With PBE+U, we obtain for kotoite-type Mn3B2O6 an average volume per atom of 10.8 Å3/atom. Experimentally, Mn3B2O6 (Pnnm) has a volume of 10.44 Å³/atom (diffraction).

With PW91, we obtain for CsCl-type MnHg an electronic density of states near the Fermi level (within about 0.4 eV) of 0.616 states/eV per atom and a largest local spin magnetic moment μ_spin of 3.756 Bohr magnetons. When it is measured, the ordered moment is 3.9 μB (for Mn, neutron diffraction).

Calculations on trigonal In1 N2 Sc1 [P-3m1] (-1.2% uniaxial strain along [0001]) with DFT-PBE (remark: doubtful) yield a static dielectric constant κ of 46.1.

With GFN1-xTB (tight binding), we obtain for trigonal S1 Se7 Sn1 W3 [P3m1] (remark: doubtful: it relaxed to a cell whose proportions differ from the given one's by over 8%) an electronic density of states near the Fermi level (within about 0.4 eV) of 0.144 states/eV per atom.

Calculations on orthorhombic As1 Ca2 Li2 Sb1 [Pmm2] with revPBE yield a computed energy band gap of 0.00 eV.

With DFT-PBE, we obtain for In2Ga2Se3Te [Cm] a computed energy band gap of 0.33 eV.

Calculations on orthorhombic O2 Pb1 Sn1 [Cmc21] (+1.5% biaxial strain in the (001) plane) with rev-vdW-DF2 yield a computed smallest valence-to-conduction band gap at the same k-point of 1.709 eV.

Calculations on orthorhombic Bi1 Hf2 K1 O6 [Pmm2] (-1.5% uniaxial strain along [100]) with DFT-PBEsol (remark: doubtful) yield an effective mass of electrons of 1.22 mₑ.

Calculations on In2GaP3 [P3m1] with PET-OMAD-S (machine-learned potential) yield a Hill-averaged shear modulus GH of 33.59 GPa, a VRH Young's modulus of 86.60 GPa, an elastic stiffness constant C11 of 118.0 GPa, an elastic stiffness constant C12 of 45.01 GPa, an elastic stiffness constant C13 of 38.96 GPa and an elastic stiffness constant C33 of 133.9 GPa.

With PBE+D3, we obtain for trigonal Al3 As2 P1 [P3m1] (+1.5% shear strain between [11-20] and [0001]) (remark: doubtful) an effective mass of electrons of 0.33 mₑ.

With PBE+D3(BJ), we obtain for hexagonal As1 I1 W1 [P-6m2] an average volume per atom of 20.7 Å3/atom.

Calculations on tetragonal Cd1 O6 Sn5 [P4mm] (on the lattice of Sn5ZnO6) with PBE+D3(BJ) yield an electronic density of states near the Fermi level (within about 0.4 eV) of 0.151 states/eV per atom.

Calculations on hexagonal Al3 Co2 Sm1 [P6/mmm] (+0.5% biaxial strain in the (0001) plane) with WC (remark: doubtful) yield an electronic density of states near the Fermi level (within about 0.2 eV) of 2.312 states/eV per atom and a spin polarisation of the electronic states near the Fermi level of 72.16 %.

With GW (G0W0@PBE), we obtain for tetragonal As4 Ga3 In1 [P-4m2] a computed smallest valence-to-conduction band gap at the same k-point of 0.848 eV. In experiments on In0.25Ga0.75As (alloy, F-43m), the band gap is 1.18 eV (film, strained on GaAs, optical measurement).

With PET-OMat-S (machine-learned potential), we obtain for triclinic Co1 Cr1 O4 Pt2 [P-1] a B0 of 195 GPa.

With DFT-PBEsol, we obtain for awaruite (Ni3Fe) a magnetic moment per atom of 1.17 μB/atom. Experiment gives it a saturation moment per atom of 1.2 μB (Cu3Au type, ordered, approximate).

With DFT-PBE, we obtain for an atomically thin sheet of gallium(II) sulfide (+4.8% biaxial strain in its plane) a mean distance to the closest neighbouring atom of 2.424 Å, a geometric thickness (center to center of the outermost atoms) of 4.501 Å, a minimum distance from S to its nearest neighbors of 2.424 Å and a first-shell S bond distance (max.) of 2.424 Å.

Calculations on SiC [P3m1] (+1.5% biaxial strain in the (0001) plane) with DFT-PBE yield an out-of-plane strain ε⊥ for the (0001) orientation of -0.273 %.

With DFT (LDA), we obtain for orthorhombic B8 Os1 Ru3 [Amm2] an electronic density of states near the Fermi level (within about 0.4 eV) of 0.235 states/eV per atom.

Calculations on trigonal Al1 Ga1 In1 P3 [P3m1] (+1.5% shear strain between [0001] and [11-20]) with PET-OMAD-S (machine-learned potential) yield a ΔE vs. the undeformed cell of 0.476 meV/atom and a shear stress of 0.468 GPa.

Calculations on trigonal C3 Ge1 Si3 Sn1 [P3m1] (at 3 GPa) with optB86b-vdW yield an electronic density of states near the Fermi level (within about 0.2 eV) of 0.223 states/eV per atom.

Calculations on orthorhombic B5 P6 Sb1 [Amm2] with r²SCAN+rVV10 yield an average volume per atom of 17.4 Å3/atom.

Calculations on TiMo3Co8 [P-4m2] with DFT-PBEsol yield a ΔEf of -0.08 eV/atom.

Calculations on trigonal Pt1 S4 Sn1 [P3m1] (+0.8% biaxial strain in the (0001) plane) with GW (G0W0@LDA) yield a computed energy band gap of 1.19 eV.